| Crystal | Symmetry | observed | Functional | Result |
|---|---|---|---|---|
| BaMnPdAs2 | P4/nmm | - | r2SCAN | mass density 6.75 g/cm³; energy relative to competing phases 58 meV/atom; cohesive energy (E_coh) 3.89 eV atom⁻¹; density of states at the Fermi energy 0.20 per eV per atom |
| MnO2 | Fd-3m | MnO2 (β, P42/mnm): band gap = 0.26 eV | PBE+U | calculated minimum direct energy gap 1.68 eV |
| Sb2OS2 | Pnma | Sb2OS2 (kermesite, P-1): density = 4.68 g/cm³ (specific gravity) | r2SCAN+D4 | mass density 4.59 g/cm³; energy relative to competing phases 65 meV/atom |
| TaNb4Si3 | I4/mcm | - | r2SCAN | average volume per atom 16.0 Å³ per atom |
| monoclinic GeP | C2/m | - | r2SCAN | bulk elastic modulus 25 GPa |
| ZrTa2B4 | Immm | - | PBE | average volume per atom 10.9 Å³ per atom |
| NiBeAl | Pnma | - | r2SCAN | ΔE_f -0.40 eV atom⁻¹ |
| Li2EuPb | Fm-3m | - | r2SCAN | average volume per atom 22.6 Å³ per atom |
| Cu2GeO5 | P-1 | - | r2SCAN+rVV10 | calculated minimum direct energy gap 0.91 eV |
| PdPtI4 | R32 | - | HSE06+D3 | total magnetic moment per atom 0.00 Bohr magnetons per atom |
| Rb2NiAs2 | Cmcm | - | r2SCAN | ΔE_f -0.50 eV atom⁻¹ |
| LaIr5 | P6/mmm | - | r2SCAN | bulk elastic modulus 240 GPa |
| K3Sn2HO3 | P-3m1 | - | HSE06 | calculated energy gap 2.62 eV |
| Ag2CO3 | P1 | Ag2CO3 (monoclinic, P21/m): band gap = 2.36 eV (powder, UV-vis diffuse reflectance) | HSE06 | calculated energy gap 1.94 eV |
| EuOCl | Pmmn | - | PBE | calculated energy gap 0.00 eV |
| SiO2 | I2_12_12_1 | SiO2 (α-tridymite): formation enthalpy = -909.06 kJ/mol (298 K) | r2SCAN0 | ΔE_f -3.07 eV atom⁻¹ |